Calculated properties

Task: estimate the HSE06 hybrid DFT result for Sr7Sn23Sb2O32 (P1) (no spin).
Answer: calculated band gap 1.18 eV

Task: estimate the r2SCAN meta-GGA result for orthorhombic Ir3CoMo4 (Pmm2).
Answer: volumetric mass density 14.75 g/cm^3, formation energy ΔE_cp relative to the most competing phases 56 meV per atom, atomisation energy per atom 6.28 eV atom⁻¹ and density of states at the Fermi level 0.70 per eV per atom

Task: estimate the r2SCAN meta-GGA result for orthorhombic Pd2O3 (Cmmm) (remark: the magnetic order is undecided).
Answer: highest magnetic moment on any atom 0.20 μ_B, net magnetization 0.03 T, unsigned degree of spin polarisation at E_F 31 % and E(lowest non-FM order) − E(FM) 0.9 meV per magnetic atom

Q: What does r2SCAN+rVV10 give for orthorhombic ordered BaGe0.5Si0.5 (Amm2)?
A: The K_0 is 36 GPa.

Task: estimate the r2SCAN+U result for monoclinic TiO2 (C2/m).
Answer: calculated smallest direct gap 3.22 eV
In the lab, TiO2 (anatase, I41/amd) shows a smallest direct gap of 3.98 eV (experiment quoted from earlier work).

Q: What does r2SCAN meta-GGA give for hexagonal NbTi4N5 (P63/mmc)?
A: The ΔE_f is -1.83 eV atom⁻¹.

Q: What does r2SCAN meta-GGA give for Ti5Ta2Re3Ni2Cu6 (P4/mmm)?
A: The average energy of a set of vacancies is 2.04 eV.

Q: What does r2SCAN meta-GGA give for rhombohedral Hf4CsN5 (R-3m)?
A: The K_0 is 166 GPa.

Task: estimate the r2SCAN meta-GGA result for rhombohedral NbUC2 (R-3m).
Answer: magnetic moment 0.00 μ_B/atom

Q: What does r2SCAN meta-GGA give for orthorhombic Al2Ca2SrN4 (Pnna)?
A: The volumetric mass density is 3.55 g/cm^3, the formation energy ΔE_cp relative to the most competing phases is 12 meV per atom and the atomisation energy per atom is 4.87 eV atom⁻¹.

Q: What does r2SCAN meta-GGA give for monoclinic Bi15YO24 (Pm)?
A: The ΔE_f is -1.42 eV atom⁻¹.

Q: What does r2SCAN+rVV10 give for rhombohedral V2PTe2 (R-3m)?
A: The volume per atom is 21.3 A^3/atom.

Q: What does r2SCAN+U give for orthorhombic VCoO4 (Cmcm)?
A: The magnetic moment is 0.00 μ_B/atom.

Q: What does r2SCAN meta-GGA give for monoclinic LiGe6BF10N6 (P21)?
A: The electronic contribution to the dielectric constant from r2SCAN is 2.76.

Task: estimate the r2SCAN+rVV10 result for the monoclinic MgY2NSe2F (100) surface (P21/m).
Answer: VBM depth below vacuum 4.85 eV

Q: What does HSE06+D3 give for chalcopyrite BeSiP2?
A: The volume per atom is 16.0 A^3/atom.

Task: estimate the RPA, on RPBE's structures result for the tetragonal Mo3Si4 (001) surface (I4/mmm) (sites: 1).
Answer: E_ads(C) from the RPA 1.42 eV, E_ads(O) from the RPA -0.37 eV and carbon adsorption energy minus oxygen adsorption energy within the random-phase approximation (RPA) 1.79 eV

Task: estimate the HSE06 hybrid DFT result for BeSi4O9 (C2).
Answer: smallest HSE06 direct gap between the first and second conduction bands near the band edge (up to 5 eV) 1.51 eV

Task: estimate the r2SCAN meta-GGA result for orthorhombic Sn4Ga5Sc15 (Cmcm).
Answer: volume per atom 22.1 A^3/atom

Q: What does DFT (PBEsol) give for the (100) surface of Ba2Sb (I4/mmm)?
A: The vacuum work function is 2.47 eV.

Task: estimate the r2SCAN+rVV10 result for orthorhombic SnHgAg2Te4 (Pmn21).
Answer: shear elastic modulus 12 GPa and Young modulus 34 GPa

Task: estimate the r2SCAN+rVV10 result for the tetragonal Al2GaIr3Sr (001) surface (P4/nmm).
Answer: specific surface energy 0.45 J/m²

Task: estimate the the study of adsorption in HSE06+D4 (starting from r2SCAN's structures) result for the monoclinic ordered Hf0.5Ti0.5O2 (111) surface (P2/c).
Answer: HSE06+D4 adsorption energy of hydrogen -0.07 eV

Task: estimate the r2SCAN meta-GGA result for monoclinic Al8Y2SrC8 (P2/m).
Answer: K_0 119 GPa